Sc2Sb2Se3STe2, two-dimensional crystal
functional: LDA
theoretical electronic band gap: 1.3 eV

L11 NiCu (space group R-3m), (10-10) surface, 3.6 Å film
functional: optB88-vdW
electronic DOS in a window of about ±0.2 eV centered on the Fermi energy: 1.440 states/eV per atom

beta-GaSe (space group P63/mmc), sheet, 4 layers
functional: PET-OMat-S+D3(BJ) (machine-learned potential)
cleavage energy: 0.3 J/m^2

A-type Y2O3 (space group P-3m1)
functional: BLYP
average volume per atom: 14 Å3/atom
experiment: Y2O3 (Ia-3): volume = 14.81 Å³/atom (diffraction)

hexagonal Au2AgSn (space group No. 187), (11-20)-oriented surface, thickness t = 6.3 Å
functional: rev-vdW-DF2
work function: 4.7 eV

tetragonal Lu2Pd2In (space group No. 127)
functional: BLYP
electronic DOS in a window of about ±0.4 eV centered on the Fermi energy: 0.564 states/eV per atom

C49 TiSi2 (space group Cmcm), (001) surface, 5.3 Å film
functional: optB88-vdW
remark: doubtful: it includes the strain energy of another functional's geometry
E_surf: 1.7 J/m^2

hexagonal MgLiP (space group No. 189), (10-10)-oriented surface, thickness t = 22.7 Å
functional: GGA-PBE
electron affinity (EA): 3.4 eV